compound, symmetry, system, method, remark, result, measured
zincblende gallium(III) arsenide, F-43m, -, SevenNet-l3i5+D3(BJ) (machine-learned potential), -, volume 22.9 Å^3/atom, volume = 22.59 Å³/atom (diffraction)
wurtzite aluminium phosphide, P63mc, "(11-20) slab, d_slab = 11.7 Å", PBE+rVV10L, -, calculated energy band gap 1.84 eV, "bulk AlP (F-43m): band gap = 2.45 eV (300 K, indirect)"
rhombohedral lithium tantalum niobium oxide (Li2TaNbO6), R3, "Li-site Pd (site 2 of 2), 1-in-8 replacement", LAK, doubtful: it includes the strain energy of another functional's geometry, substitution energy E_sub 5.27 eV, -
Ag2AlGaTe4, I-4, "neutral Al vacancy, 32-atom cell, from the pure elements", WC, doubtful: it includes the strain energy of another functional's geometry, E_form 2.74 eV, -
orthorhombic nickel germanide, Pnma, -, DFT (PBEsol), -, formation energy -0.38 eV/atom, -
monoclinic iron niobium telluride (FeNbTe3), P21/m, "2D sheet, 1L", PBE+D3(BJ), -, calculated energy band gap 0.00 eV, -
monoclinic titanium chromium nitride (Ti3Cr2N5), C2/m, "(100) slab, d_slab = 8.4 Å", DFT (PBEsol), -, mean nearest-neighbour distance 1.948 angstrom; separation of the film's two opposite outermost atomic planes 7.243 angstrom; shortest interatomic distance 1.864 angstrom, -
monoclinic BiSbSeTe2, P21/m, "2D sheet, 1L", PBE+D3(BJ), -, formation energy -0.16 eV/atom, -
orthorhombic hafnium titanium silicide (HfTiSi4), Amm2, "(010) slab, d_slab = 3.6 Å", DFT (PBEsol), -, surface energy 2.24 J/m2, -
NiPdSi, F-43m, "(110) surface, 3.9 Å film", DFT (PBEsol), -, mean density of states in a window of roughly ±0.2 eV centred on EF 0.475 states/eV per atom, -
tetragonal palladium indium arsenide (Pd5InAs), P4/mmm, "neutral In-on-As antisite, 28-atom simulation cell", DFT (PBE), -, mean outward relaxation of the nearest neighbours around the defect 0.106 angstrom; largest host-atom relaxation distance 0.108 angstrom, -
tetragonal intermetallic AlIn, P4/mmm, -, DFT (PBEsol), -, volume 21.1 Å^3/atom, -